Simulation summary

Formula & Symmetry & System & Theory & Remark & Atomic volume [A^3/atom] & experimental value \\
\hline
K2RbScCl6 & Fm-3m & - & DFT (PBEsol) & - & 33 & - \\
CoNiCu & I4mm & uniaxial [110] strain of +1% & EAM (force field) & - & 11 & - \\
cubic perovskite lead metagermanate & - & - & DFT (PBEsol) & - & 11 & PbGeO3 (R-3): volume = 17.08 Å³/atom (293 K, diffraction) \\
rock-salt zirconium monophosphide & - & - & SevenNet-0 (machine-learned potential) & - & 19 & volume = 18.30 Å³/atom (diffraction) \\
In7P5As2 & R3m & - & GFN1-xTB (tight binding) & - & 27 & - \\
tetragonal tungsten(VI) oxide & P4/ncc & - & DFT (PBE) & - & 14 & volume = 13.74 Å³/atom (diffraction) \\
rutile vanadium dioxide & - & - & DFT (PBE) & - & 10 & volume = 9.77 Å³/atom (diffraction) \\
alpha2-Ti3Ga & - & uniaxial [11-20] strain of -1.5% & DFT (PBEsol) & - & 16 & unstrained Ti3Ga (P63/mmc): volume = 16.54 Å³/atom (diffraction) \\
HfGeN2 & P4/mmm & - & DFT (PBE) & - & 12 & - \\
KPb2PBr2 & P-6m2 & P = 2 GPa & DFT (PBEsol) & - & 29 & - \\
InGaPAs & Pm & biaxial ε∥ = +1.2%, (100) plane & DFT (PBEsol) & - & 24 & - \\
HfZrTa2Si4 & Pm & - & DFT-LDA & - & 16 & - \\
Si7C & P-43m & - & DFT (PBEsol) & - & 17 & - \\
Tb2Fe12P7 & P-6 & - & DFT (PBE) & - & 12 & - \\
WCuAl4 & Cmme & - & DFT (PBEsol) & - & 16 & - \\
PbAl2TiO6 & I-42m & - & DFT (PBEsol) & - & 10 & - \\
PbH2GeO4 & I-42d & P = 6 GPa & PET-OMAD-S (machine-learned potential) & - & 11 & - \\
Zn2Cl3Br & P-6m2 & - & PET-OMAD-S+D3(BJ) (machine-learned potential) & - & 24 & - \\
MoMnP2 & P-3m1 & - & DFT (PBE) & - & 14 & - \\
GeSi3O8 & P2/m & uniaxial [100] strain of +2% & DFT (PBEsol) & - & 8 & - \\
YBCO (YBa2Cu3O7) & - & - & rSCAN & - & 13 & volume = 13.25 Å³/atom (diffraction) \\
K6SbBi & P-6m2 & - & PET-MAD-S 1.6 (machine-learned potential) & - & 44 & - \\
InAlSe3 & P63/mmc & - & revPBE+D3(BJ) & - & 24 & - \\
In4GaN3As2 & R3m & P = 10 GPa & DFT (PBE) & doubtful: the cell's symmetry or starting geometry may have kept it from a lower structure & 18 & - \\